Computed values

Experiment gives CaFeSi2O6 (C2/c) a volume of 11.27 Å³/atom (diffraction). According to r2SCAN+U, clinopyroxene CaFeSi2O6 has a volume of 11 Å³ per atom.

According to r2SCAN+rVV10, Y6GaSe5 (C2/m) has a volume of 24 Å³ per atom.

According to DFT-r2SCAN, Ba2O(OH)2 (C2/m) has a volume of 15 Å³ per atom.

According to r2SCAN+U, InMoO4 (Cmmm) has a volume of 12 Å³ per atom.

At the r2SCAN+rVV10 level, MgHgO2 (R-3m) shows a volume of 13 Å³ per atom.

According to DFT-r2SCAN, LaPt6Ga4 (P-6m2) has a volume of 17 Å³ per atom.

According to r2SCANh, Na2Ni7O14 (P-1) has a volume of 11 Å³ per atom.

According to DFT-r2SCAN, Mn3Co4Ge (I4/mmm) has a volume of 12 Å³ per atom.

When ZnGeP2 (I-42d) is measured, the volume is 20.05 Å³/atom (diffraction). At the DFT-HSE06 level, chalcopyrite zinc germanium phosphide (I-42d) shows a volume of 20 Å³ per atom.

In experiments on NbTe2 (C2/m), the volume is 26.20 Å³/atom (diffraction). According to r2SCAN+D4, 1T-niobium ditelluride (P-3m1) (no spin) has a volume of 27 Å³ per atom.

In the lab, ScRhSi2 (Pnma) shows a volume of 15.06 Å³/atom (diffraction). At the DFT-r2SCAN level, ScRhSi2 (Pnma) shows a volume of 15 Å³ per atom.

According to r2SCAN+rVV10, Rb3PaSe4 (Cmmm) has a volume of 35 Å³ per atom.

At the DFT-r2SCAN level, HfTi6Sn4 (P63/mmc) shows a volume of 20 Å³ per atom.

At the DFT-r2SCAN level, PrPd3Au2 (P6/mmm) shows a volume of 19 Å³ per atom.

As measured, NaTl (Fd-3m) has a volume of 26.19 Å³/atom (diffraction). At the optB86b-vdW level, NaTl (sodium thallide) (P63/mmc) shows a volume of 30 Å³ per atom.

According to DFT-HSE06, Ca4Bi2O9 (P-3c1) has a volume of 14 Å³ per atom.